Computed values

Q: What does DFT (LDA) give for GeSn2N4 in I-42d?
A: The average volume per atom is 13.0 A^3/atom.

Q: What does PET-OMat-S (machine-learned potential) give for rhombohedral CsRb3Au7Sn2 in R3m, rhombohedral?
A: The average volume per atom is 32.1 A^3/atom.

Q: What does DFT (PBEsol) give for rhombohedral AgBiO2 in R-3m, rhombohedral?
A: The average volume per atom is 18.1 A^3/atom.

Q: What does Tersoff (force field) give for keatite (SiO2) in P43212, tetragonal?
A: The average volume per atom is 14.7 A^3/atom.
Experiment gives it a volume of 13.34 Å³/atom (diffraction).

Task: estimate the DFT (r2SCAN) result for Ca3Au in Pnma.
Answer: average volume per atom 33.1 A^3/atom
Experimentally, Ca3Au (Pnma) has a volume of 33.03 Å³/atom (diffraction).

Q: What does DFT (PBEsol) give for tetragonal TiNbCu2 in P4mm, tetragonal?
A: The average volume per atom is 14.2 A^3/atom.

Task: estimate the DFT (PBE) result for hexagonal HfMoP in P-62m, hexagonal.
Answer: average volume per atom 15.7 A^3/atom

Task: estimate the DFT (PBE) result for orthorhombic RuSeTe in Pmn21, orthorhombic.
Answer: average volume per atom 20.9 A^3/atom